According to DFT-PBEsol, Rb2AuI (space group R3m) has an elastic constant C33 of 19.14 GPa, an elastic constant C44 of 8.21 GPa, a Poisson's ratio (Hill average) of 0.309, a longitudinal speed of sound in a polycrystal of 1.943 km/s, a transverse speed of sound in a polycrystal of 1.021 km/s and an elastic Debye temperature of 95.85 K.
At the rev-vdW-DF2 level, MoSiGe (space group P3212) shows a lowest optical phonon at the zone centre (negative if imaginary) of 147.2 cm⁻¹.
At the LAK level, YZnPO (space group P4/nmm) (remark: doubtful: it includes the strain energy of another functional's geometry) shows an energy of formation of -2.1 eV per atom.
According to PET-OMat-S (machine-learned potential), TaMoCoPt (space group Pmmm) has a shear modulus (Hill average) of 108.0 GPa, a Young's modulus (Hill average) of 280.5 GPa, a Poisson's ratio (Hill average) of 0.298, a longitudinal speed of sound in a polycrystal of 5.020 km/s, a transverse speed of sound in a polycrystal of 2.692 km/s and an elastic Debye temperature of 364.7 K.
At the OFR2 level, Pd2Ni (space group I4/mmm) shows a density of states within about 0.2 eV of the Fermi level of 1.153 states/eV per atom, a mean Fermi velocity of 3.378 10⁵ m/s, a spin polarisation near the Fermi level of -70.54 % and a largest spin moment on one atom of 0.927 μB.
At the DFT-PBEsol level, Nb2MoAu2 (space group I4/mmm) shows a volume of 17 Å³ per atom.
As measured, ZnAl2S4 (Fd-3m) has a volume of 17.88 Å³/atom (diffraction). At the DFT-PBEsol level, zinc thioaluminate (ZnAl2S4) (space group P-42m) shows a volume of 20 Å³ per atom.
According to AM05, Y2Co2Cu (space group Immm) has a density of states within about 0.2 eV of the Fermi level of 0.915 states/eV per atom, a spin polarisation near the Fermi level of -12.42 % and a largest spin moment on one atom of 0.195 μB.
According to SOGGA, magnesium metastannate (MgSnO3) (space group Pnma) has a mean electronic relative permittivity of 4.144 and a long-wavelength refractive index (mean over directions) of 2.036.
At the PET-OMAD-S (machine-learned potential) level, Si5C (space group Imm2) (P = 3 GPa) shows a volume of 16 Å³ per atom.
At the PET-OMAD-S (machine-learned potential) level, Ru2CuAl (space group P4/mmm) shows a bulk modulus of 216 GPa.
Experiment gives BaZrS3 (distorted perovskite, Pnma) a band gap of 1.7 eV (powder, photoluminescence and diffuse reflectance). At the DFT-HSE06 level, barium zirconium sulfide (BaZrS3) (space group Pm-3m) shows a calculated band gap of 1.2 eV.
At the DFT-HSE06 level, SrPd2P2 (space group P4/mmm) shows a lowest optical phonon at the zone centre (negative if imaginary) of 101.0 cm⁻¹.
At the DFT-PBEsol level, MgZnTe2 (space group P-4m2) ((001) in-plane biaxial strain of -2.25%, no out-of-plane cell relaxation) shows a lowest optical phonon at the zone centre (negative if imaginary) of 32.48 cm⁻¹, a mean electronic relative permittivity of 7.112, a long-wavelength refractive index (mean over directions) of 2.667 and a birefringence (extraordinary less ordinary index) of -0.036.
At the HISS level, Ca2LaInN (space group P4/mmm) shows a lowest optical phonon at the zone centre (negative if imaginary) of 51.75 cm⁻¹.
According to DFT-PBEsol, Y2LuAlS6 (space group R3) has a mean electron mass of 1.07 electron masses.